Calculated properties

formula & symmetry & functional & shear modulus [GPa] & Young's modulus [GPa] & experiment \\
\hline
Zr2FeCo3Si4 & #115 & DFT (r2SCAN) & 120.2 & 300 & - \\
V2CH & #156 & DFT (r2SCAN) & 128 & 320 & - \\
PaNiSi & #194 & DFT (r2SCAN) & 61 & 162 & - \\
HoZn2 & #74 & DFT-PBE & 39.4 & 99 & - \\
GdBN2 & #166 & DFT-PBE & 35 & 96 & - \\
HoOCl & #129 & r2SCAN+rVV10 & 44 & 114 & - \\
LiMoO2 & #11 & DFT (r2SCAN) & 100 & 249 & - \\
LiYF4 & #88 & r2SCAN+rVV10 & 33 & 89 & shear modulus = 35 GPa (Voigt average of ultrasonic elastic constants), Young's modulus = 75 GPa \\